## cubic Ti4Cu9Ag3 in Pm-3m
MACE-MPA-0 (machine-learned potential) results
G_VRH: 38.42 GPa
E_VRH: 104.9 GPa
highest zone-center phonon frequency of the computed cell: 241.5 cm⁻¹
Poisson's ratio (Voigt–Reuss–Hill average): 0.365

## hexagonal LaInAl in P-6m2
PET-OMat-S (machine-learned potential) results
G_VRH: 38.18 GPa
E_VRH: 92.46 GPa
second-order elastic constant C11: 122.2 GPa
second-order elastic constant C12: 32.30 GPa
second-order elastic constant C13: 38.36 GPa
second-order elastic constant C33: 53.49 GPa

## MgAg3Ga3 in R-3m
PET-OMAD-S (machine-learned potential) results
G_VRH: 14.10 GPa
E_VRH: 39.71 GPa
second-order elastic constant C11: 97.54 GPa
second-order elastic constant C12: 68.19 GPa
second-order elastic constant C13: 49.54 GPa
second-order elastic constant C33: 118.0 GPa

## tetragonal ordered Mg0.5Hg0.25Zn0.25S in I-42m
PBEsol results
G_VRH: 20.51 GPa
E_VRH: 55.53 GPa
second-order elastic constant C11: 80.40 GPa
second-order elastic constant C12: 57.01 GPa
second-order elastic constant C13: 54.73 GPa
second-order elastic constant C33: 76.03 GPa

## triclinic YSe2 in P-1
SevenNet-0+D3(BJ) (machine-learned potential) results
remark: doubtful: it relaxed to a cell whose proportions differ from the given one's by over 8%
G_VRH: 16.51 GPa
E_VRH: 45.12 GPa
Poisson's ratio (Voigt–Reuss–Hill average): 0.366
isotropic aggregate VP: 3.857 km/s
shear sound speed (polycrystalline): 1.772 km/s
elastic Debye temperature θD: 200.7 K

## trigonal RbLiGeF6 in P312
SevenNet-l3i5 (machine-learned potential) results
G_VRH: 14.04 GPa
E_VRH: 36.22 GPa
second-order elastic constant C11: 52.18 GPa
second-order elastic constant C12: 21.66 GPa
second-order elastic constant C13: 17.00 GPa
second-order elastic constant C33: 44.31 GPa

## orthorhombic LaPdSi2 in Cmcm
PET-OMat-S (machine-learned potential) results
G_VRH: 49.80 GPa
E_VRH: 128.2 GPa
highest zone-center phonon frequency of the computed cell: 350.9 cm⁻¹
Poisson's ratio (Voigt–Reuss–Hill average): 0.287
isotropic aggregate VP: 5.142 km/s
shear sound speed (polycrystalline): 2.809 km/s

## alpha-AgGaO2 in R-3m
HSE06 results
G_VRH: 49.10 GPa
E_VRH: 133.3 GPa
second-order elastic constant C11: 252.0 GPa
second-order elastic constant C12: 91.81 GPa
second-order elastic constant C13: 75.81 GPa
second-order elastic constant C33: 443.4 GPa

## hexagonal Mg2FeGa3 in P63/mmc
MACE-MPA-0 (machine-learned potential) results
G_VRH: 38.35 GPa
E_VRH: 96.05 GPa
second-order elastic constant C11: 104.4 GPa
second-order elastic constant C12: 42.21 GPa
second-order elastic constant C13: 37.22 GPa
second-order elastic constant C33: 143.2 GPa

## La3NiSn in P63/mmc
MACE-MPA-0 (machine-learned potential) results
G_VRH: 16.24 GPa
E_VRH: 41.59 GPa
second-order elastic constant C11: 49.97 GPa
second-order elastic constant C12: 23.81 GPa
second-order elastic constant C13: 23.38 GPa
second-order elastic constant C33: 43.61 GPa

## orthorhombic CaMgSb2 in Pmmn
PBEsol results
G_VRH: 26.61 GPa
E_VRH: 65.50 GPa
second-order elastic constant C11: 89.27 GPa
second-order elastic constant C12: 38.80 GPa
second-order elastic constant C13: 15.83 GPa
second-order elastic constant C33: 60.27 GPa

## cubic perovskite SrFeO3 in Pm-3m
PET-OMat-S (machine-learned potential) results
G_VRH: 84.80 GPa
E_VRH: 208.3 GPa
second-order elastic constant C11: 235.4 GPa
second-order elastic constant C12: 73.92 GPa
second-order elastic constant C44: 87.63 GPa
Poisson's ratio (Voigt–Reuss–Hill average): 0.228

## cubic Ta3W5 in Im-3m
EAM (force field) results
G_VRH: 116.4 GPa
E_VRH: 303.8 GPa
second-order elastic constant C11: 391.9 GPa
second-order elastic constant C12: 194.3 GPa
second-order elastic constant C44: 129.8 GPa
highest zone-center phonon frequency of the computed cell: 213.2 cm⁻¹

## orthorhombic Mg5VRh6 in Cmmm
PET-MAD-S 1.6 (machine-learned potential) results
G_VRH: 75.45 GPa
E_VRH: 189.5 GPa
Poisson's ratio (Voigt–Reuss–Hill average): 0.256
isotropic aggregate VP: 5.505 km/s
shear sound speed (polycrystalline): 3.155 km/s
elastic Debye temperature θD: 428.7 K

## tetragonal Zr6Co4AgAu in I4/mmm
LDA results
G_VRH: 36.56 GPa
E_VRH: 101.9 GPa
highest zone-center phonon frequency of the computed cell: 232.6 cm⁻¹
mixing enthalpy with respect to P4/mmm Zr3Co2Au and P4/mmm Zr3Co2Ag: -4.613 meV atom⁻¹
Poisson's ratio (Voigt–Reuss–Hill average): 0.394
isotropic aggregate VP: 4.747 km/s

## monoclinic BaAl2O4 in C2
rigid-ion Morse (force field) results
remark: doubtful: the cell is unstable against strain in DFT
G_VRH: 24.76 GPa
E_VRH: 67.78 GPa
Poisson's ratio (Voigt–Reuss–Hill average): 0.369
isotropic aggregate VP: 5.389 km/s
shear sound speed (polycrystalline): 2.457 km/s
elastic Debye temperature θD: 336.1 K
experimental value: BaAl2O4 (P63): Debye temperature = 428 K (polycrystal, calorimetric, relaxation calorimetry)

## tetragonal ordered Hf0.5Ti2.5Si2 in P4/m
PET-MAD-S 1.6 (machine-learned potential) results
G_VRH: 94.08 GPa
E_VRH: 226.2 GPa
highest zone-center phonon frequency of the computed cell: 425.3 cm⁻¹
mixing enthalpy with respect to P4/mbm Hf3Si2 and P4/mbm Ti3Si2: 19.57 meV atom⁻¹
Poisson's ratio (Voigt–Reuss–Hill average): 0.202
isotropic aggregate VP: 6.695 km/s

## orthorhombic Ge2Si7C in Imm2
GFN1-xTB (tight binding) results
G_VRH: 46.50 GPa
E_VRH: 120.6 GPa
Poisson's ratio (Voigt–Reuss–Hill average): 0.296
empirical-model Hv: 7.022 GPa

## orthorhombic CaMg2Rh in Pnma
PET-MAD-S 1.6 (machine-learned potential) results
G_VRH: 25.82 GPa
E_VRH: 66.74 GPa
Poisson's ratio (Voigt–Reuss–Hill average): 0.292
isotropic aggregate VP: 4.897 km/s
shear sound speed (polycrystalline): 2.652 km/s
elastic Debye temperature θD: 316.0 K

## tetragonal HfZrMoZn in P4mm
MACE-MPA-0 (machine-learned potential) results
G_VRH: 52.96 GPa
E_VRH: 138.0 GPa
second-order elastic constant C11: 209.9 GPa
second-order elastic constant C12: 85.43 GPa
second-order elastic constant C13: 83.03 GPa
second-order elastic constant C33: 145.6 GPa

## orthorhombic ordered BaSe0.25S0.25Te0.5 in Pmm2
PET-OMAD-S (machine-learned potential) results
G_VRH: 18.96 GPa
E_VRH: 48.20 GPa
highest zone-center phonon frequency of the computed cell: 170.3 cm⁻¹
mixing enthalpy with respect to Pmmn Ba2SeTe and Pmmn Ba2STe: 2.555 meV atom⁻¹
Poisson's ratio (Voigt–Reuss–Hill average): 0.271
isotropic aggregate VP: 3.459 km/s

## tetragonal Y5GeTe4 in I4/m
PET-OMAD-S (machine-learned potential) results
G_VRH: 28.13 GPa
E_VRH: 73.90 GPa
second-order elastic constant C11: 137.8 GPa
second-order elastic constant C12: 38.43 GPa
second-order elastic constant C13: 18.48 GPa
second-order elastic constant C33: 169.2 GPa

## orthorhombic HfZrS in Imm2
PET-OMat-S (machine-learned potential) results
G_VRH: 57.49 GPa
E_VRH: 148.9 GPa
highest zone-center phonon frequency of the computed cell: 314.5 cm⁻¹
mixing enthalpy with respect to P63/mmc Hf2S and P63/mmc Zr2S: 2.745 meV atom⁻¹
Poisson's ratio (Voigt–Reuss–Hill average): 0.295
isotropic aggregate VP: 4.856 km/s

## hexagonal Co3Pd in P63/mmc
MACE-MPA-0 (machine-learned potential) results
G_VRH: 82.12 GPa
E_VRH: 214.1 GPa
second-order elastic constant C11: 297.0 GPa
second-order elastic constant C12: 131.1 GPa
second-order elastic constant C13: 110.8 GPa
second-order elastic constant C33: 338.3 GPa